Calculated properties

Within PBEsol, R-niobia is found to have a cell parameter a of 12.79 Å, a lattice parameter b of 3.809 Å, a unit cell dimension c of 3.971 Å, a mass per unit volume of 4.562 g/cc, a ⟨dNN⟩ of 1.842 Å and an angle β between the conventional lattice vectors a and c of 90.74 degrees. As measured, Nb2O5 (phase not stated) has a density of 4.55 g/cm³.
Cl substituting for S (site 1 of 3) in Cd₅S₃Se₂ (R3m, #160) (Cl doping level: 11.1%) was studied in PBEsol, where its cell parameter a equals 4.226 Å, its unit cell dimension c equals 51.67 Å, its mean distance between the dopant and its 4 nearest neighbours equals 2.774 Å and its lattice volume change on a per-atom basis equals 1.900 %.
In substituting for Cd in CdHgSeTe (P3m1, #156) (1 of 9 replaced) was studied in r2SCAN, where its cell parameter a equals 4.529 Å, its unit cell dimension c equals 7.346 Å, its mean distance between the dopant and its 4 nearest neighbours equals 2.759 Å and its lattice volume change on a per-atom basis equals 0.790 %.
Within r2SCAN, F substituting for O (6-fold site) in Sr2ZrRuO6 (I4/m) (8.33% F) is found to have a cell parameter a of 5.717 Å, a unit cell dimension c of 8.075 Å, a mean distance between the dopant and its 2 nearest neighbours of 2.154 Å and a lattice volume change on a per-atom basis of 1.176 %.
Within PBEsol, P substituting for Se (site 4 of 4) in Mg₃Zn₄S₃Se₄ (Imm2, #44) (P doping level: 25%) is found to have a cell parameter a of 3.917 Å, a lattice parameter b of 3.922 Å, a unit cell dimension c of 40.12 Å, a mean distance between the dopant and its 4 nearest neighbours of 2.357 Å and a lattice volume change on a per-atom basis of -1.996 %.
O substituting for C (site 1 of 2) in Ta6C2N (P312) (1 in 6) was studied in r2SCAN, where its cell parameter a equals 5.341 Å, its unit cell dimension c equals 4.941 Å, its mean distance between the dopant and its 6 nearest neighbours equals 2.196 Å and its lattice volume change on a per-atom basis equals -0.302 %.
CoNi2O3 (P-3m1) was studied in PBEsol, where its cell parameter a equals 2.872 Å and its unit cell dimension c equals 7.378 Å.
Zn substituting for In in CuPt-type InGaAs₂ (1 of 7 replaced) was studied in PBEsol, where its cell parameter a equals 4.116 Å, its unit cell dimension c equals 20.33 Å, its mean distance between the dopant and its 4 nearest neighbours equals 2.422 Å and its lattice volume change on a per-atom basis equals -2.478 %.
ZrSnSe₄ (P2/m, #10) was studied in PBE+D3(BJ), where its cell parameter a equals 5.964 Å, its lattice parameter b equals 3.767 Å, its unit cell dimension c equals 6.692 Å, its mass per unit volume equals 5.812 g/cc, its ⟨dNN⟩ equals 2.694 Å and its angle β between the conventional lattice vectors a and c equals 92.17 degrees.
Within PBEsol, Ga substituting for Cd in Cu₂CdSnTe₂S₂ (Fmm2, #42) (Ga doping level: 20%) is found to have a cell parameter a of 8.229 Å, a lattice parameter b of 8.310 Å, a unit cell dimension c of 11.55 Å, a mean distance between the dopant and its 4 nearest neighbours of 2.500 Å and a lattice volume change on a per-atom basis of -0.402 %.
P substituting for S (next to 3 W) in TaWS₂Se₂ (P3m1, #156) (P doping level: 12.5%) was studied in r²SCAN+D3(BJ), where its cell parameter a equals 3.327 Å, its unit cell dimension c equals 12.53 Å, its mean distance between the dopant and its 3 nearest neighbours equals 2.409 Å and its lattice volume change on a per-atom basis equals 0.165 %.
Ni substituting for Cu (next to 6 Al and 4 Co) in CoCuAl₂ (Cmmm, #65) (1 of 9 replaced) was studied in LDA, where its cell parameter a equals 4.898 Å, its lattice parameter b equals 8.419 Å, its unit cell dimension c equals 7.919 Å, its mean distance between the dopant and its 10 nearest neighbours equals 2.404 Å and its lattice volume change on a per-atom basis equals -0.298 %.
ZrSiTe (P4/nmm) was studied in r²SCAN+D3(BJ), where its cell parameter a equals 3.664 Å, its unit cell dimension c equals 9.985 Å, its mass per unit volume equals 6.118 g/cc, its ⟨dNN⟩ equals 2.775 Å and its average spacing between adjacent layers equals 9.986 Å. Experimentally, it has a = 3.69, c = 9.56 Å (PbFCl type, X-ray diffraction) and a density of 6.309 g/cm³ (tetragonal, X-ray density from lattice parameters).
Al substituting for Zn (site 1 of 3) in HgZn₃S₄ (Pm, #6) (8.33% aluminum, +2% biaxial epitaxial strain on (010), i.e. {11-20} referred to the hexagonal parent cell) was studied in PBEsol, where its cell parameter a equals 6.490 Å, its lattice parameter b equals 3.811 Å, its unit cell dimension c equals 6.861 Å, its mean distance between the dopant and its 4 nearest neighbours equals 2.316 Å and its lattice volume change on a per-atom basis equals 0.690 %.
Within PBEsol, S substituting for P in Ga₄PN₃ (P4̄3m, #215) (1 of 4 replaced) is found to have a cell parameter a of 4.740 Å, a mean distance between the dopant and its 4 nearest neighbours of 2.285 Å and a lattice volume change on a per-atom basis of -0.136 %.
Within PBE+D3(BJ), NaNbCl6 (P21/c) is found to have a cell parameter a of 6.359 Å, a lattice parameter b of 6.818 Å, a unit cell dimension c of 18.89 Å, a mass per unit volume of 2.666 g/cc, a ⟨dNN⟩ of 2.414 Å and an angle β between the conventional lattice vectors a and c of 91.09 degrees. In the lab, it shows a = 6.411, b = 6.911, c = 19.13 Å (powder XRD, on the paper's own axes).
Mg substituting for Zn in Ag₃Zn₂ (R3̄m, #166) (1 of 14 replaced) was studied in PBE, where its cell parameter a equals 2.913 Å, its unit cell dimension c equals 34.55 Å, its mean distance between the dopant and its 12 nearest neighbours equals 2.883 Å and its lattice volume change on a per-atom basis equals 0.742 %.
Within PBE, Si substituting for P (site 3 of 3) in In₃Ga₂P₃As₂ (Cm, #8) (1 of 9 replaced) is found to have a cell parameter a of 13.80 Å, a lattice parameter b of 4.135 Å, a unit cell dimension c of 10.20 Å, a mean distance between the dopant and its 4 nearest neighbours of 2.522 Å and a lattice volume change on a per-atom basis of 0.396 %.
Within r2SCAN, Al substituting for Ge (site 1 of 4) in Sn₃Ge₄SeTe₆ (Cm, #8) (1 of 12 replaced) is found to have a cell parameter a of 7.799 Å, a lattice parameter b of 4.262 Å, a unit cell dimension c of 24.93 Å, a mean distance between the dopant and its 6 nearest neighbours of 2.963 Å and a lattice volume change on a per-atom basis of -0.719 %.
Within PBEsol, Li₂NbBiO₆ (R3̄, #148) is found to have a cell parameter a of 5.210 Å, a unit cell dimension c of 14.31 Å, a mass per unit volume of 6.095 g/cc, a ⟨dNN⟩ of 1.972 Å and a shortest interatomic distance of 1.954 Å.
Within r2SCAN, Ge substituting for Si (site 4 of 4) in TiTaSi₄ (Amm2, #38) (Ge doping level: 12.5%) is found to have a cell parameter a of 3.595 Å, a lattice parameter b of 3.553 Å, a unit cell dimension c of 13.80 Å, a mean distance between the dopant and its 8 nearest neighbours of 2.613 Å and a lattice volume change on a per-atom basis of 1.629 %.
Within PBE, Mo substituting for Ta in HfTaV4 (F-43m) (1 in 4) is found to have a cell parameter a of 7.204 Å, a mean distance between the dopant and its 16 nearest neighbours of 3.016 Å and a lattice volume change on a per-atom basis of -0.663 %.
CaFe₂PAs (I4mm, #107) was studied in PBE, where its cell parameter a equals 3.898 Å, its unit cell dimension c equals 10.23 Å, its mass per unit volume equals 5.506 g/cc, its ⟨dNN⟩ equals 2.397 Å and its shortest interatomic distance equals 2.192 Å.
Within PBEsol, Se substituting for As in InGa₂P₂As (Imm2, #44) (1 of 5 replaced) is found to have a cell parameter a of 3.969 Å, a lattice parameter b of 4.040 Å, a unit cell dimension c of 17.09 Å, a mean distance between the dopant and its 4 nearest neighbours of 2.615 Å and a lattice volume change on a per-atom basis of 1.067 %.
Within PBEsol, Ba2ZrPbO6 (Fm-3m) is found to have a cell parameter a of 8.466 Å.
Within r2SCAN, LiHg3 (P63/mmc) is found to have a cell parameter a of 6.457 Å and a unit cell dimension c of 4.784 Å. Experiment gives it a = 6.24, c = 4.794 Å (hexagonal).
Within PBEsol, Zn substituting for In (next to 2 As and 2 Sb) in In3AsSb2 (Imm2) (16.7% Zn) is found to have a cell parameter a of 4.394 Å, a lattice parameter b of 13.36 Å, a unit cell dimension c of 6.328 Å, a mean distance between the dopant and its 4 nearest neighbours of 2.557 Å and a lattice volume change on a per-atom basis of -4.529 %.
Within r2SCAN, Mo substituting for vanadium (8-fold site) in γ-LiV₂O₅ (1 of 8 replaced) is found to have a cell parameter a of 7.460 Å, a lattice parameter b of 6.652 Å, a unit cell dimension c of 7.594 Å, an average nearest-neighbor distance at the doped site of 1.790 Å and a lattice volume change on a per-atom basis of 0.652 %.
Within r2SCAN, vanadium substituting for Mo in W₂MoSi₆ (C222, #21) (1 of 4 replaced) is found to have a cell parameter a of 4.583 Å, a lattice parameter b of 7.950 Å, a unit cell dimension c of 6.558 Å, a mean distance between the dopant and its 10 nearest neighbours of 2.576 Å and a lattice volume change on a per-atom basis of -0.511 %.
Within rev-vdW-DF2, GaBS₂ (P6̄m2, #187) is found to have a cell parameter a of 3.287 Å and a unit cell dimension c of 14.76 Å.
As substituting for Ge in SrPd₂Ge₂ (I4/mmm, #139) (1 of 10 replaced) was studied in r2SCAN, where its cell parameter a equals 4.404 Å, its unit cell dimension c equals 10.27 Å, its mean distance between the dopant and its 5 nearest neighbours equals 2.595 Å and its lattice volume change on a per-atom basis equals 0.040 %.
N substituting for C (3-fold site) in NbSiC₂ (R3m, #160) (1 of 14 replaced) was studied in PBE, where its cell parameter a equals 3.186 Å, its unit cell dimension c equals 16.80 Å, its mean distance between the dopant and its 3 nearest neighbours equals 1.905 Å and its lattice volume change on a per-atom basis equals -0.753 %.